Calculated properties

PBE gives Sb₃N₅ (Imm2, no. 44) (remark: doubtful) a mean density of states in a window of roughly ±0.2 eV centred on EF of 0.045 states/eV per atom.
rev-vdW-DF2 gives Ge₂BiSb₃S₈ (R3m, no. 160) a V/N of 23.5 A^3/atom.
MACE-MPA-0 (machine-learned potential) predicts that NaInSi₂O₆ pyroxene has a V/N of 12.1 A^3/atom. When it is measured, the volume is 11.59 Å³/atom (diffraction).
GFN1-xTB (tight binding) gives WMo3S7Se (P3m1) (-1.5% uniaxial strain along [1-100]) (remark: doubtful: it relaxed to a cell whose proportions differ from the given one's by over 8%) a V/N of 17.6 A^3/atom.